Within LDA, rutile tantalum(IV) oxide is found to have a density of electronic states g(E) within roughly 0.2 eV on either side of the Fermi level of 0.386 states/eV per atom. Within PET-OMAD-S (machine-learned potential), Cu3Mg3P4 [P-43m] is found to have a lowest Γ-point phonon frequency excluding acoustic modes (imaginary reported as negative) of -35.89 cm^-1. MgCu2O3 [Cmc21] was studied in CHGNet 0.3.0 (machine-learned potential), where its atomic volume equals 11.6 Å³ per atom. Measurements on MgCu2O3 (Pmmn) find a volume of 9.94 Å³/atom (diffraction). Within PET-OMAD-S (machine-learned potential), orthorhombic Cl6Cs2GeHg [Amm2, No. 38] is found to have an atomic volume of 29.3 Å³ per atom. CdHgS2 [R3m] (+1% uniaxial strain along [11-20], other dimensions held) was studied in PBE, where its mean nearest-neighbor separation equals 2.583 Å, its distance from cadmium to the closest atom in its first coordination shell equals 2.577 Å and its maximum first-shell bond length around cadmium equals 2.581 Å. Within GFN1-xTB (tight binding), orthorhombic Ag3BrCl2 [Immm, No. 71] is found to have a lowest Γ-point phonon frequency excluding acoustic modes (imaginary reported as negative) of 29.44 cm^-1. tetragonal Ge2SiSn [I-42d, No. 122] ((001) biaxial strain, ε = -3%) was studied in PET-OMAD-S (machine-learned potential), where its atomic volume equals 23.8 Å³ per atom. Within PBE, vacancy-ordered double perovskite Cs2MoCl6 [Fm-3m] is found to have an atomic volume of 32.9 Å³ per atom. In experiments on Cs2MoCl6 (Fm-3m), the volume is 29.58 Å³/atom (293 K, diffraction).